DFT results

Cu (Fm-3m) / EAM (force field) / average volume per atom: 11.8 Å^3/atom; vs experiment: volume 11.79 Å³/atom (293 K, diffraction)
WSe₂ (tungsten diselenide), 2D slab, +4% biaxial strain in its plane / DFT (PBEsol) (remark: without LO-TO splitting) / highest phonon wavenumber at q = 0 (without LO–TO splitting): 296 cm-1
TaPt3 (Pm-3m) / r2SCAN meta-GGA / C44: 70.48 GPa / isotropic Poisson ratio (VRH): 0.380 / longitudinal sound speed in the polycrystalline material: 4.325 km/s / isotropic aggregate VS: 1.903 km/s / elastic Debye temperature θD: 255.7 K
trigonal Al₄TeSeS₂ (P3m1) / PBE+D3(BJ) / lowest optical phonon frequency at Γ (imaginary shown as negative): 23.69 cm-1
Cd2ZrTiO4S2 (I4mm) / MACE-MPA-0 (machine-learned potential) (remark: without LO-TO splitting) / highest phonon wavenumber at q = 0 (without LO–TO splitting): 745 cm-1
orthorhombic Fe₆Co₅Ni (Pmmm), +4.5% shear strain between [010] and [100] / DFT (PBEsol) / magnetic moment per atom: 2.14 μB/atom
orthorhombic SnGeO₄ (Pmn2₁), -3% biaxial strain in the (010) plane / DFT (PBE) / cell length a: 3.001 Å / b-axis length: 9.672 Å / lattice constant c: 4.495 Å / mass density: 6.499 g/cm³ / average nearest-neighbor distance ⟨dNN⟩: 1.957 Å / smallest first-neighbour distance of oxygen: 1.920 Å
tetragonal Sr₂PdTeO₆ (I4/m) / PET-OMat-S (machine-learned potential) / average volume per atom: 13.8 Å^3/atom
monoclinic Ni₄SiGe₃ (Pm) / DFT (PBE) / average volume per atom: 13.4 Å^3/atom
rhombohedral In₆GaPAs₆ (R3m) / PET-OMat-S (machine-learned potential) / C44: 24.05 GPa / isotropic Poisson ratio (VRH): 0.273 / Vickers hardness predicted by an empirical model: 4.077 GPa / longitudinal sound speed in the polycrystalline material: 4.086 km/s / isotropic aggregate VS: 2.284 km/s / elastic Debye temperature θD: 248.1 K
Ga3AsP2O12 (C2), +1.6% biaxial strain in the (100) plane, other dimensions held / r2SCAN meta-GGA / lowest optical phonon frequency at Γ (imaginary shown as negative): 47.28 cm-1 / one-third of the trace of the high-frequency dielectric tensor: 2.662 / isotropically averaged refractive index n(λ → ∞): 1.632
trigonal GaIn₅N₆ (P3m1), -2.4% uniaxial strain along [0001] / DFT (PBEsol) / average Poisson strain: 0.710 %
Mg3BIn (Pm-3m) / DFT (PBE) / bulk modulus B0: 49 GPa
monoclinic ScBN₂ (Cm) / DFT (PBE) / smallest first-neighbour distance of boron: 1.424 Å / largest B–ligand distance in the first coordination shell: 1.685 Å
orthorhombic RbScCoF₆ (Imma) / PBE+U / heat of formation: -3.39 eV per atom
trigonal In₃GaSe₃S (P3m1) / PET-OMat-S+D3(BJ) (machine-learned potential) / average volume per atom: 27.2 Å^3/atom
hexagonal LiAg₂ (P6̄2m) / RPBE / average volume per atom: 17.2 Å^3/atom
hexagonal SiGe (P6̄m2), -0.8% biaxial strain in the (0001) plane / r2SCAN meta-GGA / average volume per atom: 21.0 Å^3/atom
hexagonal Au₂VCS (P6̄m2) / r2SCAN meta-GGA (remark: doubtful: it includes the strain energy of another functional's geometry) / heat of formation: 0.61 eV per atom
trigonal HgZnSe₂ (P3m1) / SevenNet-l3i5 (machine-learned potential) / C44: 14.05 GPa / isotropic Poisson ratio (VRH): 0.349 / longitudinal sound speed in the polycrystalline material: 3.246 km/s / isotropic aggregate VS: 1.561 km/s / elastic Debye temperature θD: 173.9 K
monoclinic Co₂Ni₂GeSi₃ (Pm), +1% uniaxial strain along [001] / MACE-MPA-0 (machine-learned potential) / strain energy Es: 0.513 meV/atom / uniaxial stress (tension positive): 1.334 GPa
tetragonal BaPbSn₂O₆ (P4/mmm) / DFT (PBE) / calculated lowest direct bandgap: 1.936 eV
monoclinic NbMo₂CrN₄ (P2/m), +2.25% uniaxial strain along [100], other dimensions held / PET-OMat-S (machine-learned potential) / strain energy Es: 6.803 meV/atom / uniaxial stress (tension positive): 9.551 GPa
monoclinic SnSiO₄ (P2), +1.6% biaxial strain in the (100) plane / rigid-ion Morse (force field) / average volume per atom: 15.1 Å^3/atom